First-principles data

| Compound | Space group | Case | Theory | Remark | Result | experimental value |
|---|---|---|---|---|---|---|
| Ba2 Cu1 F1 O2 | R-3m | - | hybrid DFT (HSE06) | - | computed electronic band gap 3.85 eV | - |
| ZrSn3Se8 | P2/m | - | HSE06+D3(BJ) | doubtful | computed minimum direct band gap 0.824 eV | - |
| Mg1 O1 Zr3 | Pm-3m | - | DFT (r2SCAN) | - | average volume per atom 18.3 Å^3/atom | - |
| tin disulfide (SnS2) | Pbca | - | hybrid DFT (HSE06) | - | computed minimum direct band gap 1.052 eV | SnS2 (P-3m1): smallest direct gap 2.88 eV (optical measurement) |
| CdP2 | Pna21 | - | DFT (r2SCAN) | - | bulk elastic modulus 63 GPa | - |
| CaIr2SiGe | I4mm | +2% biaxial strain in the (100) plane, other dimensions held | DFT (r2SCAN) | - | electronic DOS in a window of about ±0.2 eV centered on the Fermi energy 0.252 states/eV per atom; strain-induced change in total energy 12.75 meV/atom; average of the two in-plane principal stresses (tension taken as positive) 5.606 GPa | - |
| antifluorite potassium telluride | - | +4.5% uniaxial strain parallel to [001] | MN12-SX | - | computed electronic band gap 2.12 eV | - |
| Ba2ZnSeO6 | Fm-3m | +1.2% biaxial strain in the (001) plane | DFT (r2SCAN) | - | lowest optical-branch frequency at the BZ center (negative for an imaginary mode) 96.23 cm⁻¹ | - |